Simulation summary

At the PBEsol level, TiMo2Si3 (Amm2, no. 38) shows a volume of 14.0 Å^3/atom.
According to HSE12+SOC, Y2NBi (P4/nmm) (+1% biaxial strain in the (110) plane) has a volume of 23.6 Å^3/atom.
At the PET-MAD-S 1.6 (machine-learned potential) level, NbHf2CN (R3m, no. 160) shows a volume of 13.7 Å^3/atom.
At the r2SCAN+SOC level, PdCs2H6 (Fm-3m, no. 225) (at 3 GPa) shows a volume of 17.3 Å^3/atom.
According to HSE06, Fe5Ga (Cmmm) has a volume of 12.7 Å^3/atom.
According to HSE06, Ga4HgP4Te (R3m, no. 160) (-3.6% biaxial strain in the (0001) plane) has a volume of 21.5 Å^3/atom.
In the lab, CdS (F-43m) shows a volume of 24.81 Å³/atom (diffraction). At the OFR2 level, zinc-blende CdS shows a volume of 25.0 Å^3/atom.
According to PET-MAD-S 1.6 (machine-learned potential), InIr3 (Pm-3m, no. 221) has a volume of 15.5 Å^3/atom.
At the PBEsol level, ordered Sn0.25Si0.75 (P-3m1, no. 164) (at 3 GPa) shows a volume of 22.4 Å^3/atom.
At the PET-MAD-S 1.6 (machine-learned potential) level, ReV3 (Fm-3m, no. 225) shows a volume of 13.6 Å^3/atom.
At the HSE06+D3(BJ) level, ordered Ta0.5Nb0.5PtS3Se (Cm, no. 8) (-1.5% biaxial strain in the (001) plane) shows a volume of 17.7 Å^3/atom.
At the revTPSS level, CuCaPN (P4/nmm, no. 129) shows a volume of 14.2 Å^3/atom.
According to OFR2, ZrGe (Fm-3m, no. 225) has a volume of 20.1 Å^3/atom.
At the HSE06 level, ordered Sr0.5Ca0.5Ge (Amm2, no. 38) shows a volume of 27.0 Å^3/atom.
At the PET-OMat-S (machine-learned potential) level, Al4Pd2Zn (Cmmm, no. 65) shows a volume of 15.9 Å^3/atom.
According to SG4, ordered Cd0.4Zn0.6S0.6Te0.4 (R3m, no. 160) has a volume of 24.7 Å^3/atom.